DFT results

Q: What does HSE06 give for Ca3SeC3 [P-6m2] (ε_[0001] = -1.5%, uniaxial)?
A: The cell length a is 4.086 Å, the lattice constant c is 9.103 Å, the crystallographic density Dx is 2.968 g cm⁻³, the average distance from each atom to its closest neighbor is 2.118 Å, the shortest Se–X distance (X in the first shell) is 2.951 Å and the distance from Se to its farthest first-shell neighbor is 2.951 Å.

Task: estimate the HISS result for body-centered tetragonal In (ε_[001] = +2%, uniaxial).
Answer: electronic density of states near the Fermi level (within about 0.2 eV) 0.352 states/eV per atom and mean Fermi velocity ⟨vF⟩ 18.49 10⁵ m/s

Q: What does PBEsol give for Sr2FeO2F2 [I4/mmm] (ε_[110] = -2.4%, uniaxial)?
A: The electronic density of states near the Fermi level (within about 0.2 eV) is 0.331 states/eV per atom, the spin polarization near EF is -65.76 %, the maximum atom-resolved spin moment is 2.475 Bohr magnetons and the total energy per atom referenced to zero strain is 3.616 meV/atom.

Q: What does MN15-L give for Ca4SeTe3 [Cmmm]?
A: The harmonic mean of the directional hole effective masses is 0.417 m_e.

Task: estimate the TM result for TiNbGe2As2 [P4mm].
Answer: electronic density of states near the Fermi level (within about 0.4 eV) 0.297 states/eV per atom

Task: estimate the r2SCAN result for Hg3Mg4Se7 [R3].
Answer: harmonic mean of the directional hole effective masses 0.382 m_e and max. Γ phonon freq. (computed cell) 290.2 cm-1

Q: What does PBEsol give for PtPd3Mn4 [I4/mmm] (uniaxial strain ∥ [100]: -3.6%, transverse dimensions constant)?
A: The calculated energy gap is 0.00 eV.

Task: estimate the PBEsol result for Zr8LiPdAg2 [I4/mmm].
Answer: minimum optical phonon frequency ω_min at the Γ point (imaginary modes negative) 54.77 cm-1

Task: estimate the PBEsol result for Ca2N2S [C2/c] (uniaxial strain ∥ [010]: +1.6%, transverse dimensions constant).
Answer: minimum optical phonon frequency ω_min at the Γ point (imaginary modes negative) 91.39 cm-1

Q: What does AM05 give for BaCu4As2 [R-3m]?
A: The atomic volume is 17.5 Å³/atom.
In the lab, it shows a volume of 18.09 Å³/atom (diffraction).

Q: What does r2SCAN give for thortveitite-type Sc2Si2O7 ((100) in-plane biaxial strain of +3%)?
A: The ⟨σ∥⟩ (tension positive) is 7.849 GPa.

Task: estimate the HSE06 result for FrNa2TaO4 [I-42m].
Answer: ΔHf -2.25 eV/atom